compound & space group & measured & method & remark & total magnetic moment per atom [μ_B/atom] \\
\hline
Mg$_{2}$Pd$_{2}$Ag & P4/mbm & - & r2SCAN meta-GGA & - & 0.00 \\
BaPbAl$_{4}$O$_{8}$ & Pmn2$_{1}$ & - & r2SCAN meta-GGA & - & 0.00 \\
Bi$_{2}$CoIrSe$_{2}$ & P2$_{1}$ & - & r²SCAN+rVV10 & - & 0.00 \\
LiYH$_{4}$ & Pban & - & HSEsol & - & 0.00 \\
Mg2InTaO6 & R3 & - & r2SCAN meta-GGA & - & 0.00 \\
Ta$_{8}$MoN$_{9}$ & R3m & - & r2SCAN meta-GGA & - & 0.00 \\
YIn$_{3}$Se$_{6}$ & R3 & - & r²SCAN+rVV10 & - & 0.00 \\
V$_{2}$Mo$_{3}$O$_{12}$ & Pbcn & - & r²SCAN+U & - & 0.00 \\
Tl2GaCl9 & C2221 & - & r2SCAN meta-GGA & - & 0.00 \\
LiGaSiTeSe$_{3}$ & P1 & - & r²SCAN+rVV10 & - & 0.00 \\
YMgNiBi$_{2}$ & R3m & - & HSE06+D3 & - & 0.00 \\
Ba$_{3}$Ir$_{2}$O$_{9}$ & R-3m & - & r2SCAN meta-GGA & - & 0.00 \\
AcZrO$_{2}$N & Pna2$_{1}$ & - & r2SCAN meta-GGA & - & 0.00 \\
MnCoNiGe & F-43m & MnCoNiGe (alloy, Fm-3m): saturation moment per atom = 1.025 μB (5 K, magnetisation isotherm to 50 kOe) & r2SCAN meta-GGA & - & 1.49 \\
LiLa$_{3}$Ta$_{2}$O$_{8}$F$_{4}$ & C2/c & - & r2SCAN meta-GGA & - & 0.00 \\
LiSr8Cu3(AsO4)7(SO4) & Pm & - & r²SCAN+U & the magnetic order is undecided & 0.02 \\
Na7EuGa6AlGe5O24(BH4)2 & P1 & - & r2SCAN meta-GGA & the magnetic order is undecided & 0.13 \\
Rb$_{3}$GdSc$_{2}$O$_{6}$ & I-42d & - & HSE06 hybrid DFT & the magnetic order is undecided & 0.58 \\
MgCu & P6$_{3}$/mmc & - & r2SCAN meta-GGA & - & 0.00 \\
PbCu$_{16}$Zn$_{8}$Si$_{7}$Te$_{16}$S$_{16}$ & P2 & - & r²SCANh & - & 0.00 \\
SrEr$_{3}$Ir$_{7}$Si$_{7}$ & P4/nmm & - & r2SCAN meta-GGA & 4f moments left out & 0.00 \\
Lu$_{2}$TiO$_{5}$ & Pnma & - & HSE06 hybrid DFT & - & 0.00 \\
Li$_{4}$CaMo$_{3}$O$_{12}$ & P2/c & - & r2SCAN meta-GGA & - & 0.00 \\
AlSbO$_{3}$(SeO$_{3}$) & P3 & - & r²SCAN+D4 & - & 0.00 \\